Simulation summary

crystal	symmetry	case	functional	remark	result	lab value
Y₂In₃N₅	R3m	-	r2SCAN	-	D_calc 5.87 g/cm3; E_hull (compound itself excluded from the hull) 331 meV/atom; E_coh 4.45 eV per atom; total DOS at the Fermi energy 0.10 per eV per atom	-
Ti₅NbNi₄	P4/m	(120)-oriented surface, without spin polarization	r2SCAN	-	surface energy 2.17 J/m2	-
Ba₂Fe₃IrAs₄	P4/nmm	-	r2SCAN	-	D_calc 7.25 g/cm3; E_hull (compound itself excluded from the hull) 130 meV/atom; E_coh 4.25 eV per atom; total DOS at the Fermi energy 0.25 per eV per atom	-
Y₂GaP₃	P2/m	without spin polarization	r²SCAN+rVV10	-	formation enthalpy -1.24 eV per atom	-
TiZnSn	P63/mmc	-	the learned potential PET-MAD, at its own relaxed structure and not DFT's	-	MLIP-relaxed volume 17.49 Å3/atom; formation energy ΔE_f with structures relaxed and evaluated by a machine-learned interatomic potential -0.161 eV per atom; energy relative to competing phases from a machine-learning potential at its own optimized geometries 131 meV/atom	-
cubic LaCoO3	Pm-3m	-	r2SCAN	-	atomic volume 10.9 Å3/atom	volume = 11.15 Å³/atom (diffraction)
CrGa	Pnma	(102)-oriented surface	r2SCAN	-	E_vac − E_F 4.41 eV	-
Zn₃MnO₄	P3m1	-	r²SCAN+U	-	calculated E_g^dir 0.69 eV	-
TlPd₂TiO₅	Imma	-	r2SCAN	-	D_calc 7.81 g/cm3; E_hull (compound itself excluded from the hull) 129 meV/atom; E_coh 4.71 eV per atom; total DOS at the Fermi energy 0.27 per eV per atom	-
CuMnRh₂O₅	P6̄m2	-	r²SCAN+U	the magnetic order is undecided	net magnetization 0.00 μB per atom	-
Ti₂GaSi	P4/mbm	-	r2SCAN	-	D_calc 5.21 g/cm3; E_hull (compound itself excluded from the hull) 13 meV/atom; E_coh 4.89 eV per atom; total DOS at the Fermi energy 0.58 per eV per atom	-
Ag2ZnPtS4	P1	-	r²SCAN+rVV10	-	D_calc 6.44 g/cm3; E_hull (compound itself excluded from the hull) 46 meV/atom; E_coh 3.71 eV per atom; total DOS at the Fermi energy 0.02 per eV per atom	-